| Compound | Space group | Case | Functional | Remark | Mean atomic volume [Å3/atom] | expt. |
|---|---|---|---|---|---|---|
| MAX-phase Mo₂GaC | - | - | r2SCAN | - | 13.3 | - |
| monoclinic TaTiW₄ | No. 12 | +0.8% uniaxial strain along [010] | PET-MAD-S 1.6 (machine-learned potential) | - | 16.4 | - |
| rhombohedral Mo₆Ni₇ | No. 166 | - | EAM (force field) | - | 13.4 | - |
| rhombohedral Mn₄GeTe₅ | No. 166 | - | PET-OMat-S (machine-learned potential) | not the ground state | 24.9 | - |
| tetragonal PdNiAu₆ | No. 139 | -2% biaxial strain in the (001) plane | EAM (force field) | - | 15.9 | - |
| monoclinic ZrV₂Te₄ | No. 12 | - | PET-OMat-S (machine-learned potential) | not the ground state | 26.3 | - |
| rhombohedral CAtN | No. 160 | - | LDA | - | 25.4 | - |
| tetragonal Mn₅Ga₂Ge | No. 119 | - | PBEsol | not the ground state | 12.2 | - |
| tetragonal RuGe₂ | No. 140 | - | vdW-DF-cx | - | 15.6 | - |
| monoclinic K₂NiPbO₄ | No. 10 | no spin | r2SCAN | - | 14.1 | - |
| Cu3SbSe4 | I-42m | -1% uniaxial strain along [001] | PET-OMat-S (machine-learned potential) | - | 23.2 | unstrained Cu3SbSe4 (I-42m): volume 22.59 Å³/atom (diffraction) |
| orthorhombic C₂Cl₄N₃P | No. 63 | at 4 GPa | PET-MAD-S 1.6+D3(BJ) (machine-learned potential) | - | 16.2 | - |
| L10 NiPt | - | - | HSE06 | - | 13.6 | - |
| orthorhombic Rb₂Ag₂ZrSe₄ | No. 21 | at 4 GPa | PBEsol | - | 25.8 | - |
| cubic FeSi | No. 221 | -1.5% uniaxial strain along [001] | PBEsol | - | 10.1 | - |
| orthorhombic Fe₃Pd₂Ni | No. 74 | - | r2SCAN | - | 12.9 | - |
| tetragonal Bi₂O₂Te | No. 139 | +2.4% biaxial strain in the (100) plane | SCAN+rVV10 | - | 20.7 | - |
| trigonal CuMoF₆ | No. 143 | - | PBEsol | doubtful | 13.5 | - |
| orthorhombic Zn₃STe₂ | No. 44 | - | PET-OMat-S (machine-learned potential) | - | 26.1 | - |
| Xe | Fm-3m | - | r²SCAN+D3(BJ) | - | 61.2 | - |
| tetragonal Ga₂Te₅ | No. 87 | - | PBEsol | - | 30.1 | - |
| orthorhombic Hf₃Cr₂In₃ | No. 71 | - | MACE-MPA-0 (machine-learned potential) | not the ground state; doubtful: it relaxed to a cell whose proportions differ from the given one's by over 8% | 19.7 | - |
| monoclinic Al₅NAs₂Sb₂ | No. 8 | at 2 GPa | TPSS | - | 22.5 | - |
| tetragonal ordered LiCl₀.₅I₀.₂₅Br₀.₂₅ | No. 82 | - | PET-OMAD-S+D3(BJ) (machine-learned potential) | - | 22.5 | - |
| ScGeSbSe4 | R3m | +1.6% biaxial strain in the (0001) plane | rev-vdW-DF2 | - | 25.3 | - |
| monoclinic HFeOSe | No. 6 | -2% biaxial strain in the (010) plane | PET-OMat-S (machine-learned potential) | doubtful: it relaxed to a cell whose proportions differ from the given one's by over 8% | 14.8 | - |
| rhombohedral Ga₇P₅Sb₂ | No. 160 | - | PBEsol | - | 22.4 | - |
| tetragonal Cu₅WSi₄ | No. 123 | - | HSE12s | - | 13.3 | - |
| Sn7S5Se2 | R-3m | at 4 GPa | PBEsol | - | 23.0 | - |
| tetragonal Sc₄ZrLi₅ | No. 123 | - | HSE12s | - | 20.8 | - |
| hexagonal PdTe | No. 186 | - | PET-OMAD-S (machine-learned potential) | doubtful: it relaxed to a cell whose proportions differ from the given one's by over 8% | 26.6 | PdTe (P63/mmc): volume 21.17 Å³/atom (diffraction) |
| TlSe-type In₀.₅Ga₀.₅Te | - | -2% biaxial strain in the (100) plane | SOGGA | - | 26.9 | - |